Calculated properties

Al$_4$FeMn (P4/mmm, tetragonal) was studied in HSE, where its density of states N(E) averaged over approximately E$_F$ ± 0.4 eV equals 0.074 states/eV per atom, its degree of spin polarisation around E$_F$ equals -78.98 % and its largest on-site spin moment equals 1.526 μ_B.
Al$_2$Ni$_2$Ti (R3m, rhombohedral) was studied in GGA-PBEsol, where its E$_{form}$ equals -0.29 eV atom⁻¹.
Bi$_2$GeHg (I$\bar{4}$2d, tetragonal) was studied in SevenNet-l3i5 (machine-learned potential), where its highest phonon frequency at q = 0 for the cell used in the calculation equals 155.0 cm-1.
A sheet of LuOBr (two layers, parallel, Br over O) was studied in mBEEF, where its conduction band minimum below the vacuum level equals 3.19 eV.
Mo$_5$Nb (C2/m, monoclinic) was studied in HSE, where its calculated electronic band gap equals 0.00 eV.
H$_2$In$_2$SSe (P1, triclinic) (superlattice with 1/1 periodicity) was studied in PET-OMAD-S+D3(BJ) (machine-learned potential) (remark: doubtful: it relaxed to a cell whose proportions differ from the given one's by over 8%), where its Hill shear modulus equals 9.34 GPa, its VRH Young's modulus equals 24.06 GPa, its highest phonon frequency at q = 0 for the cell used in the calculation equals 3900 cm-1 and its Poisson's ratio (Hill) equals 0.288.
Within r²SCAN, MgAl2S4 (I-4) is found to have a V/N of 22.0 Å^3/atom. In the lab, MgAl2S4 (Pnma) shows a volume of 19.10 Å³/atom (diffraction).
Within r²SCAN, CaMgN$_3$P (Cm, monoclinic) (superlattice with 1/1 periodicity) is found to have a V/N of 12.4 Å^3/atom.
Within HSE, Co$_3$Fe$_3$Pd$_2$Pt$_2$ (Pmm2, orthorhombic) (superlattice with 1/1 periodicity) is found to have a calculated electronic band gap of 0.00 eV.
Within r²SCAN, CuPdSe$_2$Te$_2$ (P2, monoclinic) (superlattice with 2/2 periodicity) is found to have a V/N of 22.0 Å^3/atom.
Pt2Ag (P-3m1) was studied in MACE-MPA-0 (machine-learned potential), where its bulk modulus equals 186 GPa.
ScAlTe2 (P-3m1) (4 + 4 superlattice) was studied in PET-OMat-S (machine-learned potential), where its bulk modulus equals 44 GPa.
Within MACE-MPA-0 (machine-learned potential), CLaNbSi$_2$V (P4/mmm, tetragonal) (superlattice with 1/1 periodicity) is found to have a Hill shear modulus of 78.37 GPa, a VRH Young's modulus of 198.6 GPa, an elastic tensor component C$_{11}$ of 282.9 GPa, an elastic tensor component C$_{12}$ of 109.1 GPa, an elastic tensor component C$_{13}$ of 76.61 GPa and an elastic tensor component C$_{33}$ of 209.1 GPa.
GeNiSiTi (Pm, monoclinic) was studied in GGA-PBEsol, where its length of lattice vector a equals 5.941 angstrom, its length of lattice vector b equals 2.886 angstrom, its lattice parameter c equals 6.499 angstrom, its density equals 6.179 g/cc, its mean nearest-neighbor separation equals 2.412 angstrom and its conventional-cell β equals 91.47 degrees.
Within HSE06+D3, a 2D sheet of PbSeTeZn (bilayer, one layer rotated by 180°, Se directly above Te) (remark: doubtful) is found to have a VBM depth below vacuum of 5.76 eV.
Within r²SCAN, K$_2$NbO$_6$Ta (R3m, rhombohedral) (superlattice with 2/2 periodicity) is found to have an electron effective mass of 0.60 m_0.
Ru$_2$Si$_2$Zr (I4/mmm, tetragonal) was studied in HSE, where its V/N equals 15.3 Å^3/atom.
PbS$_3$Th (P2$_1$/m, monoclinic) was studied in r²SCAN, where its V/N equals 25.8 Å^3/atom.
Within PBEsol+DMFT, B$_2$CoPd (Pmc2$_1$, orthorhombic) (superlattice with 1/1 periodicity) is found to have a largest lasting magnetic moment of any d shell in the paramagnetic regime of 0.207 μ_B, a maximum instantaneous local moment of a d shell of 1.431 μ_B and a mass enhancement m*/m of 1.319.
CuNiO$_2$ (Pmmm, orthorhombic) (superlattice with 1/1 periodicity) was studied in MACE-MPA-0 (machine-learned potential) (remark: doubtful: it relaxed to a cell whose proportions differ from the given one's by over 8%), where its Hill shear modulus equals 40.38 GPa, its VRH Young's modulus equals 109.5 GPa, its Poisson's ratio (Hill) equals 0.356, its speed of sound (longitudinal, polycrystalline) equals 5.542 km/s, its polycrystalline shear wave velocity equals 2.622 km/s and its θ$_D$ from elastic constants equals 396.1 K.
B19 IrW (Pmma, orthorhombic) was studied in r²SCAN, where its density equals 20.88 g/cc, its mean nearest-neighbor separation equals 2.726 angstrom, its length of lattice vector a equals 4.462 angstrom, its length of lattice vector b equals 2.772 angstrom, its lattice parameter c equals 4.835 angstrom and its average bond length from Ir to its 12 closest atoms equals 2.768 angstrom. When it is measured, a = 4.452, b = 2.76, c = 4.811 Å (diffraction, on the paper's own axes).
Within HSE, FPSrZn (P4/nmm, tetragonal) is found to have a density of 4.577 g/cc, a mean nearest-neighbor separation of 2.482 angstrom, a length of lattice vector a of 4.034 angstrom, a lattice parameter c of 9.053 angstrom and an average bond length from Zn to its 4 closest atoms of 2.488 angstrom. Experimentally, FPSrZn (P4/nmm) has a = 4.032, c = 9.011 Å (diffraction).
PSe$_2$TeY$_4$ (P2/m, monoclinic) was studied in MACE-MPA-0 (machine-learned potential), where its Hill shear modulus equals 39.09 GPa, its VRH Young's modulus equals 98.83 GPa, its highest phonon frequency at q = 0 for the cell used in the calculation equals 285.6 cm-1, its Poisson's ratio (Hill) equals 0.264, its speed of sound (longitudinal, polycrystalline) equals 4.694 km/s and its polycrystalline shear wave velocity equals 2.657 km/s.
KNaCd2Bi2 (P-3m1) was studied in PET-OMAD-S (machine-learned potential), where its elastic tensor component C$_{44}$ equals 9.39 GPa, its highest phonon frequency at q = 0 for the cell used in the calculation equals 172.9 cm-1, its Poisson's ratio (Hill) equals 0.279, its speed of sound (longitudinal, polycrystalline) equals 2.309 km/s, its polycrystalline shear wave velocity equals 1.278 km/s and its θ$_D$ from elastic constants equals 135.4 K.
Within MACE-MPA-0 (machine-learned potential), ZrCuGa (P63/mmc) is found to have an E$_{form}$ of -0.46 eV atom⁻¹.
Al$_2$CuRu (P4/mmm, tetragonal) (superlattice with 2/2 periodicity) was studied in HSE, where its density of states N(E) averaged over approximately E$_F$ ± 0.4 eV equals 0.212 states/eV per atom.
V2RuPt (Pmmm) (2 + 2 superlattice) was studied in r²SCAN, where its density of states N(E) averaged over approximately E$_F$ ± 0.4 eV equals 1.059 states/eV per atom.
C$_3$MgZn (P2/m, monoclinic) (superlattice with 1/1 periodicity) was studied in vdW-DF2, where its E$_{form}$ equals 0.09 eV atom⁻¹.
Within MACE-MPA-0 (machine-learned potential), Au$_2$LaO$_4$Y (P$\bar{6}$m2, hexagonal) (superlattice with 2/2 periodicity) is found to have a V/N of 18.3 Å^3/atom.
AgMgSc$_2$ (Cmcm, orthorhombic) was studied in GGA-PBEsol, where its calculated electronic band gap equals 0.00 eV.
Within HSE, Ag$_2$Bi$_2$S$_3$Se$_3$Sr$_2$ (P$\bar{1}$, triclinic) (superlattice with 2/2 periodicity) is found to have a V/N of 26.2 Å^3/atom.
Within HSE, CaCuScSe$_3$ (P2$_1$/m, monoclinic) is found to have an average bond length from Sc to its 6 closest atoms of 2.718 angstrom.